{"compound": "Pt2GeSi", "space_group": "Pmn2_1", "method": "DFT-r2SCAN", "lattice parameter a [Å]": 3.634, "unit-cell parameter b [Å]": 5.742, "cell parameter along the c axis [Å]": 6.040}
{"compound": "TaNb2N3", "space_group": "P-62m", "method": "DFT-PBE", "lattice parameter a [Å]": 5.158, "cell parameter along the c axis [Å]": 5.585, "D_calc [g/cm3]": 10.55, "average nearest-neighbour interatomic distance [Å]": 2.208, "shortest interatomic distance [Å]": 2.205}
{"compound": "TaWS2Se2", "space_group": "P3m1", "system": "arsenic incorporated on the sulfur sublattice (As(S)) (next to 3 Ta), 1 in 8", "method": "PBE+D3(BJ)", "lattice parameter a [Å]": 3.291, "cell parameter along the c axis [Å]": 12.43, "average bond length at the dopant site (3 nearest neighbors) [Å]": 2.571, "ΔV/V (per-atom volumes) [%]": 0.496}
{"compound": "Co3Ni2", "space_group": "C2/m", "method": "DFT-PBEsol", "lattice parameter a [Å]": 7.699, "unit-cell parameter b [Å]": 3.479, "cell parameter along the c axis [Å]": 5.445, "D_calc [g/cm3]": 9.411, "average nearest-neighbour interatomic distance [Å]": 2.429, "cell angle beta (conventional cell) [deg]": 134.6}
{"compound": "anatase TiO2", "space_group": "I41/amd", "method": "DFT-PBE", "lattice parameter a [Å]": 3.799, "cell parameter along the c axis [Å]": 9.700, "D_calc [g/cm3]": 3.789, "average nearest-neighbour interatomic distance [Å]": 1.946, "average distance from Ti to its 6 nearest neighbors [Å]": 1.965, "measured": "a = 3.782, c = 9.502 Å (anatase, single crystal, diffraction), density 3.84 g/cm³ (anatase, specific gravity)"}
{"compound": "InAl2N3", "space_group": "P3m1", "method": "DFT-PBE", "lattice parameter a [Å]": 3.254, "cell parameter along the c axis [Å]": 8.079, "D_calc [g/cm3]": 4.726, "average nearest-neighbour interatomic distance [Å]": 1.935, "shortest interatomic distance [Å]": 1.871}
{"compound": "2H-SiGe", "system": "arsenic incorporated on the germanium sublattice (As(Ge)), 1 in 18", "method": "DFT-PBE", "lattice parameter a [Å]": 3.961, "cell parameter along the c axis [Å]": 6.510, "average bond length at the dopant site (4 nearest neighbors) [Å]": 2.463, "ΔV/V (per-atom volumes) [%]": 0.196}
{"compound": "BeS2", "space_group": "Cccm", "system": "lutetium incorporated on the beryllium sublattice (Lu(Be)), under +4.5% of biaxial strain in the (001) plane, 12.5% Lu", "method": "DFT-PBEsol", "lattice parameter a [Å]": 5.630, "unit-cell parameter b [Å]": 7.823, "cell parameter along the c axis [Å]": 6.136, "average bond length at the dopant site (4 nearest neighbors) [Å]": 2.541, "ΔV/V (per-atom volumes) [%]": 3.554}
{"compound": "ZrHfN2", "space_group": "P4/mmm", "method": "DFT-PBEsol", "lattice parameter a [Å]": 3.196, "cell parameter along the c axis [Å]": 4.527, "D_calc [g/cm3]": 10.69, "average nearest-neighbour interatomic distance [Å]": 2.260, "shortest interatomic distance [Å]": 2.260}
{"compound": "Ga2Al5As5Sb2", "space_group": "R3m", "method": "DFT-PBEsol", "lattice parameter a [Å]": 4.103, "cell parameter along the c axis [Å]": 70.31}
{"compound": "Co3GeSnS2", "space_group": "R-3m", "system": "antimony incorporated on the germanium sublattice (Sb(Ge)), 1 in 4", "method": "DFT-PBEsol", "lattice parameter a [Å]": 5.165, "cell parameter along the c axis [Å]": 12.94, "average bond length at the dopant site (8 nearest neighbors) [Å]": 2.670, "ΔV/V (per-atom volumes) [%]": 1.722}
{"compound": "IrNiSi2", "space_group": "Pmc2_1", "method": "DFT-PBE", "lattice parameter a [Å]": 3.300, "unit-cell parameter b [Å]": 5.979, "cell parameter along the c axis [Å]": 5.432, "D_calc [g/cm3]": 9.517, "average nearest-neighbour interatomic distance [Å]": 2.345, "shortest interatomic distance [Å]": 2.320}
{"compound": "In2Al3As5", "space_group": "R3m", "method": "DFT-PBEsol", "lattice parameter a [Å]": 4.131, "cell parameter along the c axis [Å]": 50.63, "D_calc [g/cm3]": 4.563, "average nearest-neighbour interatomic distance [Å]": 2.489, "shortest interatomic distance [Å]": 2.446}
{"compound": "ThTiB4", "space_group": "Cmmm", "system": "lutetium incorporated on the thorium sublattice (Lu(Th)), 1 in 4", "method": "DFT-r2SCAN", "lattice parameter a [Å]": 7.544, "unit-cell parameter b [Å]": 9.656, "cell parameter along the c axis [Å]": 3.672, "average bond length at the dopant site (18 nearest neighbors) [Å]": 2.872, "ΔV/V (per-atom volumes) [%]": -2.454}
{"compound": "Li4Co3OF8", "space_group": "Cm", "method": "DFT-r2SCAN", "lattice parameter a [Å]": 9.600, "unit-cell parameter b [Å]": 2.821, "cell parameter along the c axis [Å]": 11.29}
{"compound": "chalcopyrite CuGaSe2", "space_group": "I-42d", "method": "DFT-r2SCAN", "lattice parameter a [Å]": 5.610, "cell parameter along the c axis [Å]": 11.10, "measured": "a = 5.604, c = 11.089 Å (chalcopyrite)"}
{"compound": "Nb3VC2", "space_group": "P3m1", "system": "nitrogen incorporated on the carbon sublattice (N(C)) (next to 6 Nb), 25% N", "method": "DFT-PBE", "lattice parameter a [Å]": 3.089, "cell parameter along the c axis [Å]": 9.662, "average bond length at the dopant site (6 nearest neighbors) [Å]": 2.162, "ΔV/V (per-atom volumes) [%]": -0.758}
{"compound": "Mn", "space_group": "Fm-3m", "method": "DFT-PBE", "remark": "doubtful", "lattice parameter a [Å]": 3.508, "D_calc [g/cm3]": 8.451, "average nearest-neighbour interatomic distance [Å]": 2.481, "shortest interatomic distance [Å]": 2.481, "measured": "Mn (bcc): density 7.43 g/cm³ (293 K)"}
{"compound": "Cs2IBr", "space_group": "P4/mmm", "method": "DFT-PBEsol", "lattice parameter a [Å]": 5.268, "cell parameter along the c axis [Å]": 7.452}
{"compound": "NaMgBO3", "space_group": "C2/c", "system": "lead incorporated on the sodium sublattice (Pb(Na)), 1 in 6", "method": "DFT-r2SCAN", "lattice parameter a [Å]": 5.101, "unit-cell parameter b [Å]": 8.839, "cell parameter along the c axis [Å]": 5.605, "average bond length at the dopant site (8 nearest neighbors) [Å]": 2.636, "ΔV/V (per-atom volumes) [%]": 6.425}
{"compound": "Ga2NP", "space_group": "P-4m2", "system": "oxygen incorporated on the nitrogen sublattice (O(N)), 1 in 8", "method": "DFT (LDA)", "lattice parameter a [Å]": 3.516, "cell parameter along the c axis [Å]": 4.884, "average bond length at the dopant site (4 nearest neighbors) [Å]": 2.125, "ΔV/V (per-atom volumes) [%]": 0.680}
{"compound": "KLaTi2O6", "space_group": "Pmm2", "system": "nitrogen incorporated on the oxygen sublattice (N(O)) (site 4 of 4), 1 in 24", "method": "DFT-PBEsol", "lattice parameter a [Å]": 3.873, "unit-cell parameter b [Å]": 7.821, "cell parameter along the c axis [Å]": 3.913, "average bond length at the dopant site (2 nearest neighbors) [Å]": 2.005, "ΔV/V (per-atom volumes) [%]": 0.596}
{"compound": "GeSiO4", "space_group": "P2_1", "method": "DFT-PBEsol", "lattice parameter a [Å]": 4.991, "unit-cell parameter b [Å]": 5.028, "cell parameter along the c axis [Å]": 7.027, "D_calc [g/cm3]": 3.102, "average nearest-neighbour interatomic distance [Å]": 1.666, "cell angle beta (conventional cell) [deg]": 90.24}
{"compound": "YNiAl", "space_group": "P31m", "method": "DFT-r2SCAN", "remark": "doubtful: the k-mesh, or the interpolation on it, may be too coarse", "lattice parameter a [Å]": 7.034, "cell parameter along the c axis [Å]": 3.792}